* B2 MnPd, -1% equibiaxial strain in (110): r2SCAN (remark: not the ground state) volume 14.9 Å³ per atom [lab value: unstrained MnPd (Pm-3m): volume 15.63 Å³/atom (diffraction)]
* Fe2Pd4CuPt (Cmmm), at 12 GPa: EAM (force field) lowest optical phonon at the zone centre (negative if imaginary) 58.08 cm⁻¹
* InGaAl2Sb4 (Cm): MACE-MPA-0 (machine-learned potential) elastic Debye temperature 229.8 K
* BaAgInGa2 (Imm2): r2SCAN volume 24.6 Å³ per atom
* MgAg2SnTe4 (I-42m): HSEsol theoretical smallest direct gap 0.733 eV
* ordered Ba0.5Sr0.5WO4 (I-4): r²SCAN+rVV10 volume 15.5 Å³ per atom
* ordered Mg0.4Cd0.4Hg0.2Te (R3m): r2SCAN hole mass (harmonic mean over directions) 0.233 m_e
* RhIn (R-3m): LDA density of states within about 0.4 eV of the Fermi level 0.493 states/eV per atom
* Rb4AuBr3 (Cmmm): MACE-MPA-0 (machine-learned potential) energy of formation -1.49 eV per atom
* PdNb2S4Se2 (C2/m): rVV10 volume 20.9 Å³ per atom
* HfAu5Al (P4/mmm): LDA volume 17.5 Å³ per atom
* YScO2S (P4mm): DSH theoretical smallest direct gap 5.308 eV
* cubic KTO, -1.5% equibiaxial strain in (110): DD-r²SCANH theoretical smallest direct gap 4.612 eV [lab value: unstrained KTaO3 (Pm-3m): smallest direct gap 4.15 eV (295 K, spectroscopic ellipsometry)]
* ZrAuGa (F-43m): r2SCAN (remark: without LO-TO splitting) top optical phonon 196 cm⁻¹
* MoPt2-type VPt2 (Immm), +2% equibiaxial strain in (001): HSE06 lowest optical phonon at the zone centre (negative if imaginary) 103.9 cm⁻¹
* Au3Ag3Al2 (P-62m): LDA (remark: doubtful: it includes the strain energy of another functional's geometry) energy of formation -0.24 eV per atom